Calculated properties

Crystal	Symmetry	Case	Method	Remark	Result	measured
LiSiON	Pca21	-	r²SCAN	signs depend on the cell's orientation	SHG coefficient d32 0.30 pm/V; SHG coefficient d31 0.29 pm/V; SHG coefficient d33 0.23 pm/V	-
Co2Ir2TaZn2Zr	P-4m2	-	r2SCAN + SOC	-	Co orbital magnetic moment (spin quantization axis along c) 0.055 μB; Ir orbital magnetic moment (spin quantization axis along c) 0.033 μB; orbital moment of Ir for a-axis magnetisation 0.021 μB	-
NaAgHgCl4 (sodium silver mercury chloride)	Imma	-	r2SCAN+rVV10	-	asymmetry parameter η of the Ag EFG tensor 0.14	-
Ni-Rh-Ir compound Ni5Rh5Ir2	C2/m	recoil-free γ-ray resonance absorption by iridium-193	r²SCAN	-	Mössbauer quadrupole splitting of iridium -0.49 mm/s; electric field gradient (EFG) V_zz at iridium nuclei -3.15 ×10²¹ V/m²; asymmetry parameter η of the Ir EFG tensor 0.23	-
Cl2I2K2Mn	C2/m	-	r2SCAN + SOC	-	Mn orbital moment for magnetization along [1 −0.01 0.54] 0.020 μB; Mn orbital moment for magnetization along [0.14 0.03 1] 0.010 μB	-
KO6OsTe	P312	recoil-free γ-ray resonance absorption by osmium-189	r²SCAN	-	nuclear quadrupole coupling constant of osmium 6.30 mm/s; electric field gradient (EFG) V_zz at osmium nuclei 8.85 ×10²¹ V/m²; asymmetry parameter η of the Os EFG tensor 0.13	-
Ir2S3 (iridium sulfide)	Pbcn	F substituting for S (F_S), site 4c at 0 0.55 0.25	HSE	further charges may be stable	ε(0/1+) − E_v 0.94 eV; E_c − ε(0/1+) 0.84 eV; ε(1−/0) − E_v 1.32 eV; E_c − ε(1−/0) 0.46 eV	-
Sr2V2O7 (strontium vanadium oxide)	C2/m	Mo substituting for vanadium (Mo_V)	r2SCAN with HSE06 band edges	-	ε(0/1+) − E_v 3.81 eV	-
Zr-Mn-Ru compound Zr2Mn3Ru	P6_3/mmc	-	r2SCAN + SOC	-	MCA constant 0.13 MJ/m³; E_MCA 0.026 meV per magnetic atom	-
Y3TaO7 (yttrium tantalum oxide)	C222_1	Ta-on-Y antisite (Ta_Y), site 8c at 0.23 0.27 0.26, in the growth that favours it most	r2SCAN with HSE06 band edges	further charges may be stable	defect formation energy at mid-gap -1.38 eV	-
Ir4Si5	P21/m	electrons	HSE06 + SOC	-	Seebeck coefficient (1e+18 cm⁻³ doping, 300 K) -1 uV/K; Seebeck coefficient (1e+19 cm⁻³ doping, 300 K) -1 uV/K; Seebeck coefficient (1e+20 cm⁻³ doping, 300 K) -1 uV/K	-
Ag-Au-Bi compound Ag6AuBi	P4/mmm	-	r²SCAN	-	electric field gradient (EFG) V_zz at gold nuclei 3.69 ×10²¹ V/m²; asymmetry parameter η of the Au EFG tensor 0.00; magnitude of the Au quadrupole coupling constant 48.9 MHz; highest pure quadrupole resonance frequency of gold 24.4 MHz	-
Ni-Ir compound NiIr	C2/m	-	r2SCAN + SOC	-	MCA constant 4.12 MJ/m³; E_MCA 0.64 meV per magnetic atom	-
ZnO (zinc oxide)	P6_3mc	-	r²SCAN	-	Fröhlich coupling constant α for holes 2.22; h⁺ polaron binding energy 159 meV	-
Sc-Au-Ga compound ScAuGa5	P4/mmm	recoil-free γ-ray resonance absorption by gold-197	r²SCAN	-	Mössbauer quadrupole splitting of gold 0.34 mm/s; electric field gradient (EFG) V_zz at gold nuclei 3.23 ×10²¹ V/m²; asymmetry parameter η of the Au EFG tensor 0.00	-
C	Fd-3m	As on C's site next to P on C's site	HSE	-	binding energy E_b (As_C¹⁺ + P_C¹⁺ ⇌ (As_C–P_C)²⁺, positive means attraction) -2.92 eV	-
ordered WSe0.5S1.5	Pm	vanadium substituting for W, site 1b at 0.49 0.5 1.0	HSE	-	ε(1−/0) − E_v 0.10 eV; E_c − ε(1−/0) 1.44 eV	-
Hf-Fe-Ir compound Hf4Fe3Ir	Pmmm	-	r²SCAN	-	electric field gradient (EFG) V_zz at iridium nuclei 16.4 ×10²¹ V/m²; asymmetry parameter η of the Ir EFG tensor 0.37; magnitude of the Ir quadrupole coupling constant 324 MHz; highest pure quadrupole resonance frequency of iridium 166 MHz	-
Sr2RhSi	Amm2	-	r²SCAN	-	visible light transmittance of a 10 nm film 34 %	-
Na6TiI8 (sodium titanium iodide)	R-3m	-	r2SCAN + SOC	-	MCA constant -0.061 MJ/m³; E_MCA -0.19 meV per magnetic atom	-
Cu2AuSnSe4 (copper gold tin selenide)	I-42m	-	r²SCAN	-	magnitude of the Au quadrupole coupling constant 24.1 MHz; highest pure quadrupole resonance frequency of gold 12.0 MHz	-
Sr-Rh-Pt-In compound Sr2RhPt3In4	P-4m2	-	r²SCAN	-	electric field gradient (EFG) V_zz at rhodium nuclei 1.49 ×10²¹ V/m²	-
Ru-Ir-Pd-Pt compound RuIrPdPt	P4mm	-	r²SCAN	-	electric field gradient (EFG) V_zz at platinum nuclei 4.65 ×10²¹ V/m²; asymmetry parameter η of the Pt EFG tensor 0.00	-
Sr3Ti2TaO9 (strontium titanium tantalum oxide)	P-3m1	-	r2SCAN+U	-	energy above hull (E_hull) 2 meV per atom	-
PbHg4F10 (lead mercury fluoride)	I4/m	-	r²SCAN	-	electric field gradient (EFG) V_zz at lead nuclei 0.054 ×10²¹ V/m²; electric field gradient (EFG) V_zz at mercury nuclei 1.07 ×10²¹ V/m²; asymmetry parameter η of the Hg EFG tensor 0.67; magnitude of the Hg quadrupole coupling constant 10.0 MHz; highest pure quadrupole resonance frequency of mercury 5.38 MHz	-
CaAuSb (calcium gold antimonide)	P6_3mc	recoil-free γ-ray resonance absorption by gold-197	r²SCAN	-	Mössbauer quadrupole splitting of gold 3.28 mm/s; electric field gradient (EFG) V_zz at gold nuclei 30.9 ×10²¹ V/m²; asymmetry parameter η of the Au EFG tensor 0.00	-
Ca-Pt-Au compound Ca8PtAu2	C2/m	-	r²SCAN	-	electric field gradient (EFG) V_zz at platinum nuclei -7.68 ×10²¹ V/m²; asymmetry parameter η of the Pt EFG tensor 0.95; electric field gradient (EFG) V_zz at gold nuclei -13.9 ×10²¹ V/m²; asymmetry parameter η of the Au EFG tensor 0.54; magnitude of the Au quadrupole coupling constant 184 MHz; highest pure quadrupole resonance frequency of gold 96.2 MHz	-
CoFeRh4S8 (cobalt iron rhodium sulfide)	F-43m	-	r²SCAN	-	Bader volume averaged over Co sites 13.6 Å3; Bader volume averaged over Fe sites 13.5 Å3; Bader volume averaged over Rh sites 13.7 Å3; Bader volume averaged over S sites 19.7 Å3	-
Ge2IrSe2Te2	C2/m	recoil-free γ-ray resonance absorption by iridium-193	r2SCAN+rVV10	-	Mössbauer quadrupole splitting of iridium 1.39 mm/s; electric field gradient (EFG) V_zz at iridium nuclei 8.88 ×10²¹ V/m²; asymmetry parameter η of the Ir EFG tensor 0.30	-
Ba3Ir4Zn4	I-43m	-	r²SCAN	-	electric field gradient (EFG) V_zz at iridium nuclei -26.9 ×10²¹ V/m²; asymmetry parameter η of the Ir EFG tensor 0.00	-
2D layered perovskite Cs3I9Sb2	-	-	revTPSS	-	lattice constant a 8.566 angstrom; unit-cell edge length c 10.528 angstrom	a = 8.407, c = 10.399 Å (layered polymorph, 300 K, powder XRD)
AgLaSSrTe2	Cmcm	-	HSE06 + SOC	-	undoped Seebeck coefficient at 600 K -7 uV/K	-